crystal; symmetry; case; functional; remark; result; lab value
GeSi7C8; R3m; -1% uniaxial strain along [0001]; DFT (PBE); -; electron effective mass 0.46 m_e; -
FeB; Pnma; spins ferromagnetic; r2SCAN meta-GGA; -; "density of states within about 0.2 eV of the Fermi level 0.602 states/eV per atom; spin polarisation near the Fermi level -32.47 %; largest spin moment on one atom 1.900 μB"; FeB (Pnma): ordered moment = 1.1 μB (for Fe, 4 K, magnetisation)
TlKBr2; P-3m1; -; SevenNet-l3i5 (machine-learned potential); -; formation energy -1.40 eV/atom; -
BaSrZr2O6; Pmm2; -; DFT-LDA; -; longest distance from Zr to its first shell of neighbours 2.118 Å; -
TaTiGaO6; P4_2nm; at 5 GPa; DFT (PBE); -; "lattice constant a 4.639 Å; lattice constant c 9.023 Å; density 6.748 g/cm³; mean distance to the nearest neighbour 1.970 Å; shortest distance from Ta to its first shell of neighbours 1.986 Å; longest distance from Ta to its first shell of neighbours 1.997 Å"; -
ZrTe2I2; -; sheet; DFT (PBEsol); without LO-TO splitting; highest zone-center phonon 233 cm-1; -
rock salt KF; -; +3.6% biaxial strain in the (111) plane, other dimensions held; PBE0; -; calculated smallest direct gap 8.356 eV; unstrained KF (rock salt, Fm-3m): band gap = 10.8 eV (mostly low-temperature values)
CdLaLiP2; Pmmm; -; DFT-LDA; doubtful; density of states within about 0.2 eV of the Fermi level 0.223 states/eV per atom; -
Au; Fm-3m; -; SevenNet-l3i5 (machine-learned potential); -; "shear modulus (Hill average) 9.84 GPa; Young's modulus (Hill average) 28.83 GPa; elastic constant C11 154.1 GPa; elastic constant C12 131.4 GPa; elastic constant C44 8.94 GPa; Poisson's ratio (Hill average) 0.465"; shear modulus = 27.9 GPa (polycrystal, cast block, average over directions, torsion), Young's modulus = 80 GPa (fcc, 298 K), C11 = 192.44 GPa (single crystal, 296.5 K), C12 = 162.8 GPa (A1, single crystal, 298 K, adiabatic), C44 = 42 GPa (fcc), Poisson's ratio = 0.42 (fcc, as drawn)
rock salt PbTe; Fm-3m; -; DFT (PBE); -; bulk modulus 39 GPa; bulk modulus = 40.85 GPa (rock salt, single crystal, from stiffness constants)
GeSb2S2Te2; R3m; -; rev-vdW-DF2; -; formation energy -0.21 eV/atom; -
Mn2Rh2SbPb3; Pm; -; DFT (PBE); -; magnetic moment 0.00 μB/atom; -